{"formula": "zinc-blende InSb", "sg": "F-43m", "experiment": "a = 6.48 Å (cubic), density 5.78 g/cm³ (cubic)", "xc": "GGA-PBEsol", "lattice constant a [Å]": 6.522, "density [g/cm³]": 5.665, "mean distance to the nearest neighbour [Å]": 2.824, "mean distance from In to its 4 nearest neighbours [Å]": 2.824}
{"formula": "BaCa2Sb2", "sg": "P-3m1, trigonal", "xc": "GGA-PBEsol", "bulk modulus [GPa]": 32}
{"formula": "RuOsAl4", "sg": "Cmmm, orthorhombic", "xc": "LDA", "energy of mixing from OsAl2 and RuAl2 in the I4/mmm structure [meV/atom]": -1.211}
{"formula": "CaAl2Si2-type BaMg2As2", "xc": "PET-MAD-S 1.6 (machine-learned potential)", "mean lattice thermal conductivity at 300 K [W/(m K)]": 5.547, "lattice thermal conductivity across the c axis at 300 K [W/(m K)]": 5.957, "lattice thermal conductivity along the c axis at 300 K [W/(m K)]": 4.727, "mean lattice thermal conductivity at 300 K with a single isotope of each element [W/(m K)]": 5.606}
{"formula": "Ta2RhAl5", "sg": "P4/mmm, tetragonal", "case": "keeping the W2RhAl5 lattice", "xc": "GGA-PBE", "density of states within about 0.2 eV of the Fermi level [states/eV per atom]": 0.544}
{"formula": "face-centered cubic Ag", "case": "+0.75% (001) biaxial strain", "xc": "SCC-DFTB (tight binding)", "remark": "doubtful: the k-mesh, or the interpolation on it, may be too coarse", "energy relative to the unstrained cell [meV/atom]": -0.558, "mean in-plane stress, positive in tension [GPa]": -0.243}
{"formula": "CsAu", "sg": "Pm-3m, cubic", "experiment": "optical gap 2.6 eV (CsCl type, 298 K)", "xc": "HSE06@PBE", "calculated band gap [eV]": 1.01}
{"formula": "AlB2-type YB2", "sg": "P6/mmm, hexagonal", "case": "+1.5% (10-10) biaxial strain, out-of-plane dimension fixed", "xc": "WC", "density of states within about 0.2 eV of the Fermi level [states/eV per atom]": 0.337, "mean Fermi velocity [10⁵ m/s]": 5.980, "energy relative to the unstrained cell [meV/atom]": 6.958, "mean in-plane stress, positive in tension [GPa]": 6.268}
{"formula": "fluorite-type LaH2", "sg": "Fm-3m, cubic", "case": "+1% (001) biaxial strain, out-of-plane dimension fixed", "experiment": "unstrained LaH2 (Fm-3m): band gap 0 eV (a metal, no gap)", "xc": "GGA-PBE", "calculated band gap [eV]": 0.00}
{"formula": "β-SrCN2", "experiment": "a = 3.973, c = 15.028 Å (293 K, diffraction)", "xc": "r²SCAN", "lattice constant a [Å]": 3.975, "lattice constant c [Å]": 15.13, "density [g/cm³]": 3.072, "mean distance to the nearest neighbour [Å]": 1.582}
{"formula": "B2 PdCu", "case": "+3% (110) biaxial strain, out-of-plane dimension fixed", "xc": "GGA-PBEsol", "remark": "doubtful", "density of states within about 0.2 eV of the Fermi level [states/eV per atom]": 0.696}
{"formula": "CaI2", "sg": "Pnnm, orthorhombic", "xc": "GGA-PBEsol", "remark": "doubtful", "mean linear thermal expansion coefficient at 300 K [10⁻⁶/K]": 23.06, "mean Grüneisen parameter at 300 K": 1.262}
{"formula": "ReSTe", "sg": "F-43m", "xc": "GGA-PBEsol", "shear modulus (Hill average) [GPa]": 46.38, "Young's modulus (Hill average) [GPa]": 116.9, "elastic constant C11 [GPa]": 134.5, "elastic constant C12 [GPa]": 54.53, "elastic constant C44 [GPa]": 51.20, "Poisson's ratio (Hill average)": 0.260}
{"formula": "Ru2GeHf", "sg": "P4/mmm, tetragonal", "xc": "r²SCAN", "mean Fermi velocity [10⁵ m/s]": 2.680}
{"formula": "O3-NaRhO2", "case": "+3% (0001) biaxial strain", "experiment": "unstrained NaRhO2 (R-3m): band gap 1.8 eV (298 K, UV-vis diffuse reflectance)", "xc": "GGA-PBE", "calculated smallest direct gap [eV]": 1.345}
{"formula": "BeZn3Se4", "sg": "P-43m, cubic", "xc": "LDA", "volume [Å³ per atom]": 20.3}
{"formula": "zinc-blende ZnS", "sg": "F-43m, cubic", "case": "+2.4% (001) biaxial strain", "xc": "SevenNet-0 (machine-learned potential)", "lowest optical phonon at the zone centre (negative if imaginary) [cm⁻¹]": 224.6}
{"formula": "ε-HfH2", "case": "+1.6% (001) biaxial strain, out-of-plane dimension fixed", "xc": "GGA-PBEsol", "resistivity at 300 K [μΩ cm]": 11.9}
{"formula": "ordered AlAs0.5Sb0.5", "sg": "P-4m2, tetragonal", "xc": "WC", "mean electron effective mass [electron masses]": 0.12}
{"formula": "rock-salt ScSb", "sg": "Fm-3m, cubic", "case": "under 3 GPa", "xc": "GGA-PBEsol", "density of states within about 0.2 eV of the Fermi level [states/eV per atom]": 0.183, "mean Fermi velocity [10⁵ m/s]": 7.108, "Drude plasma energy (mean over directions) [eV]": 3.207, "resistivity times mean free path, ρλ (mean over directions) [10⁻¹⁶ Ω m²]": 34.69}
{"formula": "purple plague (AuAl2)", "sg": "Fm-3m, cubic", "case": "under 5 GPa", "xc": "r²SCAN", "electron-phonon coupling constant λ": 0.332, "electrons' mean free path at 300 K [nm]": 19.52}
{"formula": "BAl2P2As", "sg": "I-4m2, tetragonal", "xc": "revPBE", "hole mass (harmonic mean over directions) [m_e]": 0.298}
{"formula": "zinc-blende BP", "sg": "F-43m", "experiment": "highest zone-centre phonon 794 cm⁻¹ (zinc blende, 300 K, Raman scattering)", "xc": "GGA-PBEsol", "remark": "without LO-TO splitting", "highest zone-center phonon frequency [cm⁻¹]": 810}
{"formula": "LuTi3H8", "sg": "Pm-3m, cubic", "xc": "GGA-PBEsol", "density of states within about 0.4 eV of the Fermi level [states/eV per atom]": 0.413, "shear modulus (Hill average) [GPa]": 39.88, "Young's modulus (Hill average) [GPa]": 108.8, "highest zone-centre vibration of the computed cell [cm⁻¹]": 1312, "energy of mixing from LuH2 and TiH2 in the Fm-3m structure [meV/atom]": 35.72, "Poisson's ratio (Hill average)": 0.364}